[PBEsol] α-germanium telluride [No. 160], under biaxial strain of -1% in the (0001) plane: transverse speed of sound in a polycrystal = 2.344 km/s, elastic Debye temperature = 260.3 K [measured: unstrained GeTe (R3m): transverse speed of sound 1.8 km/s (polycrystal, resonant ultrasound spectroscopy); unstrained GeTe (trigonal, distorted NaCl, R3m): Debye temperature 205 K (calorimetric, three-dimensional Debye fit, 50 K to room temperature)]
[PBEsol] Na2HgO2 [No. 139], at p = 5 GPa (remark: without LO-TO splitting): highest zone-center phonon frequency = 647 cm⁻¹